| Crystal | Space group | System | Method | Remark | Result | lab value |
|---|---|---|---|---|---|---|
| orthorhombic YCoCu | Imma | - | GGA-PBE | doubtful | unit cell dimension a 5.108 angstrom | - |
| orthorhombic W2MoSi6 | C222 | - | GGA-PBE | - | unit cell dimension a 4.612 angstrom; lattice parameter b 7.997 angstrom; length of lattice vector c 6.632 angstrom; mass density 8.583 g/cm3; avg. NN distance r_NN 2.572 angstrom; shortest Si nearest-neighbour distance 2.566 angstrom | - |
| cinnabar-type mercury selenide | - | under biaxial strain of -0.5% in the (0001) plane | PBE+D3(BJ) | - | unit cell dimension a 4.263 angstrom; length of lattice vector c 9.826 angstrom; mass density 9.007 g/cm3; avg. NN distance r_NN 2.565 angstrom; shortest Se nearest-neighbour distance 2.565 angstrom; distance from selenium to the furthest atom in its first coordination sphere 2.565 angstrom | unstrained HgSe (cubic, F-43m): density = 8.21 g/cm³ (298 K) |
| orthorhombic antimony selenide | Pnma | under biaxial strain of +2% in the (100) plane | r2SCAN+D3(BJ) | - | unit cell dimension a 11.79 angstrom; lattice parameter b 4.066 angstrom; length of lattice vector c 11.76 angstrom; mass density 5.662 g/cm3; avg. NN distance r_NN 2.639 angstrom; shortest Se nearest-neighbour distance 2.595 angstrom | Sb2Se3 (Pnma): a = 11.77, b = 3.962, c = 11.62 Å (diffraction, on the paper's own axes); unstrained Sb2Se3 (orthorhombic, Pnma): density = 5.81 g/cm³ |
| monoclinic ZrMnAu | C2/m | under biaxial strain of -3% in the (010) plane | GGA-PBEsol | - | unit cell dimension a 10.59 angstrom; lattice parameter b 3.196 angstrom; length of lattice vector c 6.428 angstrom; mass density 11.16 g/cm3; avg. NN distance r_NN 2.706 angstrom; shortest Au nearest-neighbour distance 2.699 angstrom | - |
| HfS3 | P21/m | - | r2SCAN+D3(BJ) | - | unit cell dimension a 5.087 angstrom; lattice parameter b 3.584 angstrom; length of lattice vector c 8.950 angstrom; mass density 5.636 g/cm3; avg. NN distance r_NN 2.321 angstrom; cell angle beta (conventional cell) 97.32 deg | a = 5.092, b = 3.595, c = 8.967 Å (diffraction, on the paper's own axes), density = 5.7 g/cm³ |
| orthorhombic Si3CGe2 | Imm2 | uniaxial strain ∥ [010]: -1% | GGA-PBE | - | unit cell dimension a 3.640 angstrom; lattice parameter b 10.92 angstrom; length of lattice vector c 5.230 angstrom; mass density 3.860 g/cm3; avg. NN distance r_NN 2.091 angstrom; shortest Ge nearest-neighbour distance 2.372 angstrom | - |
| hexagonal Zr3Al3C5 | P63/mmc | - | r²SCAN | - | unit cell dimension a 3.348 angstrom; length of lattice vector c 27.63 angstrom; mass density 5.135 g/cm3; avg. NN distance r_NN 2.143 angstrom; shortest Al nearest-neighbour distance 1.933 angstrom; distance from aluminum to the furthest atom in its first coordination sphere 2.051 angstrom | a = 3.347, c = 27.642 Å (powder, X-ray diffraction), density = 5.02 g/cm³ (ceramic) |
| tetragonal KNa3Ga6 | I4mm | - | DFT-LDA | - | unit cell dimension a 5.864 angstrom; length of lattice vector c 13.30 angstrom; mass density 3.821 g/cm3; avg. NN distance r_NN 2.723 angstrom; shortest Ga nearest-neighbour distance 2.378 angstrom; distance from gallium to the furthest atom in its first coordination sphere 3.238 angstrom | - |
| orthorhombic WMo3S2Te6 | Imm2 | uniaxial strain ∥ [100]: -0.75% | rev-vdW-DF2 | - | unit cell dimension a 3.410 angstrom; lattice parameter b 27.73 angstrom; length of lattice vector c 5.963 angstrom; mass density 7.664 g/cm3; avg. NN distance r_NN 2.621 angstrom; shortest S nearest-neighbour distance 2.429 angstrom | - |
| CsCl-type IrAl | - | at 8 GPa | GGA-PBE | - | unit cell dimension a 2.984 angstrom; mass density 13.70 g/cm3; avg. NN distance r_NN 2.584 angstrom; shortest Ir nearest-neighbour distance 2.584 angstrom; distance from iridium to the furthest atom in its first coordination sphere 2.584 angstrom; relative volume change -3.165 % | IrAl (B2, Pm-3m) at ambient pressure: a = 2.988 Å (Ir-rich, nominal 49 at.% Al, ingot alloy, XRD); IrAl (Pm-3m) at ambient pressure: density = 13.709 g/cm³ (X-ray) |
| monoclinic PdNiSi2 | P21/m | under biaxial strain of -1.5% in the (001) plane | GGA-PBEsol | - | unit cell dimension a 7.779 angstrom; lattice parameter b 3.350 angstrom; length of lattice vector c 8.020 angstrom; mass density 7.057 g/cm3; avg. NN distance r_NN 2.313 angstrom; shortest Si nearest-neighbour distance 2.271 angstrom | - |
| BaVO2S | Pmm2 | - | GGA-PBEsol | - | unit cell dimension a 3.737 angstrom; lattice parameter b 4.494 angstrom; length of lattice vector c 5.041 angstrom; mass density 4.948 g/cm3; avg. NN distance r_NN 2.125 angstrom; shortest S nearest-neighbour distance 2.342 angstrom | - |
| SnGeSi2O8 | Cmm2 | +1.2% uniaxial strain along [100] | GGA-PBEsol | - | unit cell dimension a 6.202 angstrom; lattice parameter b 6.280 angstrom; length of lattice vector c 5.745 angstrom; mass density 5.573 g/cm3; avg. NN distance r_NN 1.817 angstrom; shortest Si nearest-neighbour distance 1.772 angstrom | - |
| monoclinic Te2As2S | C2/m | under biaxial strain of +1.2% in the (100) plane | PBE+D3(BJ) | - | unit cell dimension a 13.27 angstrom; lattice parameter b 3.913 angstrom; length of lattice vector c 9.752 angstrom; mass density 5.791 g/cm3; avg. NN distance r_NN 2.631 angstrom; shortest Te nearest-neighbour distance 2.701 angstrom | - |
| orthorhombic TaWSe4 | Pmmn | uniaxial strain ∥ [001]: +1% | PBE+D3(BJ) | - | unit cell dimension a 3.346 angstrom; lattice parameter b 12.65 angstrom; length of lattice vector c 5.868 angstrom; mass density 9.102 g/cm3; avg. NN distance r_NN 2.556 angstrom; shortest Se nearest-neighbour distance 2.551 angstrom | unstrained W0.50Ta0.50Se2 (alloy, CdCl2 type, R-3m): density = 8.999 g/cm³ (powder, X-ray density) |
| tetragonal KBaTi2O6 | P4/mmm | under biaxial strain of +1.6% in the (001) plane | DFT-LDA | - | unit cell dimension a 3.974 angstrom; length of lattice vector c 7.786 angstrom; mass density 4.972 g/cm3; avg. NN distance r_NN 2.119 angstrom; shortest K nearest-neighbour distance 2.789 angstrom; distance from potassium to the furthest atom in its first coordination sphere 2.810 angstrom | - |
| tetragonal KLaZr2Se6 | P4/mmm | at 6 GPa | GGA-PBEsol | - | unit cell dimension a 5.022 angstrom; length of lattice vector c 10.10 angstrom; mass density 5.438 g/cm3; avg. NN distance r_NN 2.709 angstrom; shortest K nearest-neighbour distance 3.551 angstrom; distance from potassium to the furthest atom in its first coordination sphere 3.828 angstrom | - |
| filled skutterudite LaRu4P12 | - | under biaxial strain of -2.4% in the (111) plane | r²SCAN | - | unit cell dimension a 7.991 angstrom; mass density 5.961 g/cm3; avg. NN distance r_NN 2.321 angstrom; shortest P nearest-neighbour distance 2.257 angstrom; distance from phosphorus to the furthest atom in its first coordination sphere 2.363 angstrom; relative change in the (111) interplanar spacing 1.500 % | unstrained LaRu4P12 (Im-3): a = 8.06 Å (powder) |
| monoclinic SiGe | Pm | under biaxial strain of +1% in the (001) plane | GGA-PBE | - | unit cell dimension a 6.924 angstrom; lattice parameter b 4.002 angstrom; length of lattice vector c 12.95 angstrom; mass density 3.727 g/cm3; avg. NN distance r_NN 2.419 angstrom; shortest Si nearest-neighbour distance 2.372 angstrom | - |
| LaNiAl2 | Cmmm | - | GGA-PBEsol | - | unit cell dimension a 4.270 angstrom; lattice parameter b 17.71 angstrom; length of lattice vector c 4.195 angstrom; mass density 5.269 g/cm3; avg. NN distance r_NN 2.626 angstrom; shortest Ni nearest-neighbour distance 2.411 angstrom | - |
| orthorhombic BaCaTi2O6 | Imm2 | - | GGA-PBE | - | unit cell dimension a 5.629 angstrom; lattice parameter b 7.831 angstrom; length of lattice vector c 5.774 angstrom; mass density 4.817 g/cm3; avg. NN distance r_NN 2.012 angstrom; shortest Ti nearest-neighbour distance 1.849 angstrom | - |
| orthorhombic CsPtCoF6 | Imma | - | PBE+U | - | unit cell dimension a 7.374 angstrom; lattice parameter b 8.306 angstrom; length of lattice vector c 10.37 angstrom | - |
| trigonal Zr2MoN3 | P-3m1 | under biaxial strain of -1% in the (0001) plane | GGA-PBEsol | - | unit cell dimension a 3.149 angstrom; length of lattice vector c 7.698 angstrom; mass density 8.049 g/cm3; avg. NN distance r_NN 2.213 angstrom; shortest Mo nearest-neighbour distance 2.182 angstrom; distance from molybdenum to the furthest atom in its first coordination sphere 2.182 angstrom | - |
| tetragonal BaFe2S4 | I4/m | uniaxial strain ∥ [001]: -1.5% | DFT-LDA | - | unit cell dimension a 7.293 angstrom; length of lattice vector c 4.879 angstrom; mass density 4.827 g/cm3; avg. NN distance r_NN 2.243 angstrom; shortest Fe nearest-neighbour distance 2.085 angstrom; distance from iron to the furthest atom in its first coordination sphere 2.085 angstrom | - |
| δ-molybdenum mononitride | P63mc | under biaxial strain of -2% in the (0001) plane | GGA-PBE | - | unit cell dimension a 5.629 angstrom; length of lattice vector c 5.728 angstrom; mass density 9.294 g/cm3; avg. NN distance r_NN 2.137 angstrom; shortest Mo nearest-neighbour distance 2.120 angstrom; distance from molybdenum to the furthest atom in its first coordination sphere 2.214 angstrom | unstrained MoN (hexagonal): density = 9.2 g/cm³ (298 K); unstrained MoN (hexagonal, N superlattice, P63mc): a = 5.725, c = 5.608 Å |
| akimotoite (magnesium metasilicate) | R-3 | - | GGA-PBEsol | - | unit cell dimension a 4.746 angstrom; length of lattice vector c 13.59 angstrom; mass density 3.772 g/cm3; avg. NN distance r_NN 1.817 angstrom | a = 4.735, c = 13.576 Å (akimotoite (ilmenite type), 298 K, after decompression from high-pressure run), density = 3.8 g/cm³ (ilmenite, 298 K) |
| diamond (carbon) | - | at 12 GPa | r²SCAN | - | unit cell dimension a 3.533 angstrom; mass density 3.618 g/cm3; avg. NN distance r_NN 1.530 angstrom; shortest C nearest-neighbour distance 1.530 angstrom; distance from carbon to the furthest atom in its first coordination sphere 1.530 angstrom; relative volume change -2.513 % | C (diamond, Fd-3m) at ambient pressure: a = 3.56 Å (298 K), density = 3.52 g/cm³ (300 K) |
| monoclinic Al8Se5S3 | Pm | under biaxial strain of +1.6% in the (001) plane | PBE+D3(BJ) | - | unit cell dimension a 6.436 angstrom; lattice parameter b 3.719 angstrom; length of lattice vector c 16.06 angstrom; mass density 3.054 g/cm3; avg. NN distance r_NN 2.391 angstrom; shortest Al nearest-neighbour distance 2.339 angstrom | - |
| Ba2PbHf3O9 | P4/mmm | at 5 GPa | r²SCAN | - | unit cell dimension a 4.113 angstrom; length of lattice vector c 12.33 angstrom; mass density 9.243 g/cm3; avg. NN distance r_NN 2.222 angstrom | - |
| NbWCSi | Pmm2 | - | GGA-PBEsol | - | unit cell dimension a 2.842 angstrom; lattice parameter b 2.863 angstrom; length of lattice vector c 6.580 angstrom; mass density 9.828 g/cm3; avg. NN distance r_NN 2.299 angstrom | - |
| hexagonal Mn3Fe3SnGe | P-6m2 | at 2.5 GPa | GGA-PBEsol | - | unit cell dimension a 5.207 angstrom; length of lattice vector c 4.137 angstrom; mass density 8.952 g/cm3; avg. NN distance r_NN 2.478 angstrom; shortest Ge nearest-neighbour distance 2.593 angstrom; distance from germanium to the furthest atom in its first coordination sphere 2.607 angstrom | - |